| Compound | Space group | System | Functional | Volume [Å³ per atom] | observed |
|---|---|---|---|---|---|
| B1 PY | - | - | r2SCAN meta-GGA | 22.9 | volume 22.69 Å³/atom (diffraction) |
| TiOS | P213 | - | r2SCAN+U | 13.3 | - |
| BeAl7 | Fm-3m | - | r2SCAN meta-GGA | 15.1 | - |
| BeMn$_2$Ni | P4/nmm, no. 129 | no spin | r2SCAN meta-GGA | 9.8 | - |
| Pb$_4$PdS$_4$ | R3m, no. 160 | - | rev-vdW-DF2 | 25.7 | - |
| CoNi3Be4 | Im-3m | - | r2SCAN+rVV10 | 8.5 | - |
| CsVSe2 | C2/c | - | r2SCAN meta-GGA | 32.9 | - |
| Ge$_2$O$_6$Sn | P4$_2$/mnm, no. 136 | - | r2SCAN meta-GGA | 10.2 | - |
| Cs$_4$Ga$_4$Hg$_3$Te$_{12}$Zn | C2/c, no. 15 | - | r2SCAN meta-GGA | 38.3 | - |
| ordered Zr$_{1.75}$Ti$_{0.25}$Ni | Imma, no. 74 | - | GGA-PBEsol | 17.5 | - |
| As$_4$Be$_2$GeSi | I$\bar{4}$, no. 82 | - | HSE06 hybrid DFT | 19.3 | - |
| Bi$_2$O$_4$Zn | P4/ncc, no. 130 | - | r2SCANh | 15.6 | - |
| As$_2$CdSi | Pmc2$_1$, no. 26 | - | HSEsol | 23.4 | - |
| ordered Ga$_{0.75}$Al$_{1.25}$O$_3$ | Cm, no. 8 | - | HSE06 hybrid DFT | 9.7 | - |
| B$_9$Cd$_2$N$_9$ | P$\bar{6}$, no. 174 | - | r2SCAN meta-GGA | 11.0 | - |
| O$_{16}$SiTi$_7$ | R$\bar{3}$, no. 148 | - | r2SCANh | 9.2 | - |
| KN$_3$O$_{10}$Ti | P2$_1$, no. 4 | - | r2SCAN+rVV10 | 13.8 | - |
| GdAlO3 perovskite | Pnma | - | r2SCAN meta-GGA | 10.4 | volume 10.38 Å³/atom (295 K, diffraction) |
| LiCu2Mn6Te9 | Cm | - | GGA-PBEsol | 27.4 | - |
| Ca$_4$FeO$_5$ | C2/m, no. 12 | - | r2SCAN+U | 13.0 | - |
| AcO$_4$Ta | Pca2$_1$, no. 29 | - | r2SCAN meta-GGA | 14.3 | - |
| Cu$_5$Pd$_4$SrZn$_4$ | I4/mcm, no. 140 | - | r2SCAN meta-GGA | 15.2 | - |
| CuO$_5$Si$_2$ | Pnma, no. 62 | - | HSE06 hybrid DFT | 17.7 | - |
| CoNiSi$_4$ | R$\bar{3}$m, no. 166 | - | r2SCAN meta-GGA | 12.7 | - |